Calculated properties

At the PET-OMat-S (machine-learned potential) level, Pt2Co2Cu11Ni (I4/mmm) shows a bulk modulus of 165 GPa.

According to PBE+D3(BJ), an ultrathin sheet of WMoSe4 (Pmma) (2 layers) has a hole mass (harmonic mean over directions) of 1.270 m_e.

At the WC level, a Sb_{Sn} center in kesterite-type CZTS (1 in 4) (remark: doubtful: it includes the strain energy of another functional's geometry) shows a substitution energy of 1.24 eV.

At the PBE level, InScGa2Al2N6 (Cm) (remark: doubtful) shows a hole mass (harmonic mean over directions) of 0.681 m_e.

At the PBEsol level, the (10-10) surface of wurtzite InSb (P63mc) (15.9 Å film) shows a surface energy of 0.39 J/m².

At the PBEsol level, InBP2 (R3m) shows a lattice constant a of 3.628 Å, a lattice constant c of 18.80 Å, a density of 4.361 g/cm³, a mean distance to the nearest neighbour of 2.118 Å and a shortest distance between two atoms of 1.934 Å.

According to WC, a Sn_{Bi} center (site 2 of 3) in t-platinum dibismuthide (1 in 18) has a density of states within about 0.4 eV of the Fermi level of 0.413 states/eV per atom.

In the lab, CdSe (hexagonal, P63mc) shows an electron affinity of 4.95 eV. At the HSE06 level, the (1 1 0) facet of cubic cadmium selenide (F-43m) (6.6 Å film) shows an electron affinity of 3.88 eV.

According to PET-OMat-S (machine-learned potential), SrCa2AsBr3 (P4/mmm) has a transverse speed of sound in a polycrystal of 2.436 km/s and an elastic Debye temperature of 252.5 K.

At the HSE06 level, SnSi7 (Pmm2) shows a calculated band gap of 0.84 eV.

According to LDA, Ge6Si3C (Cm) has a density of 4.637 g/cm³, a mean distance to the nearest neighbour of 2.222 Å, a lattice constant a of 19.68 Å, a lattice constant b of 3.772 Å, a lattice constant c of 5.331 Å and a β of the conventional cell of 105.6 °.

According to PBEsol, the (11-20) facet of InAl2P2As (P3m1) (4.0 Å film) has an ionization potential of 5.72 eV.

At the Stillinger-Weber (force field) level, an ultrathin sheet of MoWS4 (remark: doubtful: the cell and its end members may not have kept one structure) shows an energy of mixing from MoS2 and WS2 as such sheets of 0.067 meV/atom.

According to PBEsol, Pd3PtGeSi3 (Pm) has a mean distance from Pt to its 10 nearest neighbours of 2.661 Å and a mean distance from Pd to its 10 nearest neighbours of 2.674 Å.

At the PBEsol level, the (10-10) surface of TiNb3Ru6Al2 (P-3m1) (11.3 Å film) shows a mean distance to the nearest neighbour of 2.557 Å, a distance between the film's outermost nuclei of 9.936 Å and a shortest distance between two atoms of 2.469 Å.

According to PBE, the (001) surface of tetragonal BaO2 (I4/mmm) (10.4 Å film) has a mean distance to the nearest neighbour of 1.908 Å, a distance between the film's outermost nuclei of 8.471 Å and a shortest distance between two atoms of 1.500 Å.

According to LDA, praseodymium oxychloride (PrOCl) (P4/nmm) has a density of states within about 0.2 eV of the Fermi level of 3.366 states/eV per atom, a spin polarisation near the Fermi level of 100 % and a largest spin moment on one atom of 1.899 μB.

According to PBE, a Zn_{Hg} center in Mg5Hg3 (P6_3/mcm) (1 in 12) (remark: doubtful) has a substitution energy of 0.43 eV.

In experiments on Rb2S (Fm-3m), the volume is 37.31 Å³/atom (diffraction). According to PBE, antifluorite rubidium sulfide has a volume of 40.0 Å³ per atom.

According to HSE06@PBE, a (110) slab of barium chloride (BaCl2) (about 10 Å thick, with Sr for the outermost Ba) has an ionization potential of 7.39 eV.

At the PBE level, KTlTiF6 (P3m1) (remark: doubtful) shows a mean electron mass of 8.96 electron masses.

At the PBEsol level, the (11-20) surface of CdZn4S4Se (R3m) (5.9 Å film) (remark: doubtful: it includes the strain energy of another functional's geometry) shows a surface energy of 0.50 J/m².

At the r²SCAN+D4 level, an ultrathin sheet of InGaS2 (P6_3mc) (3 layers) shows a cleavage energy of 0.24 J/m².

At the PBEsol level, a Ge_{Ga} center in A15 Mo3Ga (1 in 8) shows a density of states within about 0.4 eV of the Fermi level of 0.457 states/eV per atom.

At the PET-OMat-S (machine-learned potential) level, Hf6CN5 (C2/m) (remark: without LO-TO splitting) shows a top optical phonon of 617 cm⁻¹.

At the r²SCAN+rVV10 level, NbVCO (R3m) shows a density of states within about 0.2 eV of the Fermi level of 0.435 states/eV per atom and a mean Fermi velocity of 4.597 10⁵ m/s.

At the HSE06 level, the (0001) facet of hexagonal sodium bismuthide (P6_3/mmc) (4.8 Å film) shows an electron affinity of 2.39 eV.

According to PBE, the (100) surface of NbTa (Cmmm) (9.8 Å film) (remark: doubtful: it includes the strain energy of another functional's geometry) has a surface energy of 2.38 J/m².

At the PBE level, C substituting for N in δ′-Ti2N (I41/amd) (1 in 10) shows a substitution energy of 1.90 eV.

At the r²SCAN level, a P_{C} center (site 2 of 6) in TiSiC2 (P3m1) (1 in 24) shows a net spin moment of the cell of 1 μB and a largest spin moment on one atom of 0.115 μB.

According to PBEsol, SnPbZrTiO6 (R3m) has a volume of 13.3 Å³ per atom.

According to LAK, Ge5SSe2Te2 (R3m) has a calculated band gap of 0.22 eV.